Simulation summary

Calculations on InAuSb2 in P-4m2 with PBEsol+D3(BJ) yield a density of states within about 0.2 eV of the Fermi level of 0.469 states/eV per atom and a mean Fermi velocity of 7.211 10⁵ m/s.

Calculations on InAl3Sb4 in Pmm2 (-1.5% (100) biaxial strain) with PBE+D3(BJ) yield an energy relative to the unstrained cell of 4.484 meV/atom and a mean in-plane stress, positive in tension of -1.577 GPa.

With WC, we obtain for spinel CdGa2O4 in Fd-3m (remark: doubtful: it includes the strain energy of another functional's geometry) a formation energy of -1.75 eV per atom. When it is measured, the formation enthalpy is -1355 kJ/mol (298 K).

Calculations on cubic SrNbO3 with LDA yield a volume of 12.8 Å³ per atom. As measured, SrNbO3 (Pnma) has a volume of 13.07 Å³/atom (diffraction).

Calculations on PbSrZr2O6 in Pmm2 with PBEsol (remark: doubtful: it includes the strain energy of another functional's geometry) yield a formation energy of -2.97 eV per atom.

Calculations on InGaP2 in Pmmn with PBEsol yield a lattice constant a of 3.710 Å, a lattice constant b of 5.293 Å, a lattice constant c of 7.502 Å, a density of 5.558 g/cm³ and a mean distance to the nearest neighbour of 2.560 Å.

With EAM (force field), we obtain for W3Re in Immm (+1.5% uniaxial strain along [001]) (remark: without LO-TO splitting) a highest zone-center phonon of 250 cm⁻¹.

With PBE+D3, we obtain for 2H-SnS2 a computed smallest direct gap of 1.821 eV. In experiments on it, the smallest direct gap is 2.88 eV (CdI2 type (C6), direct transition, optical absorption).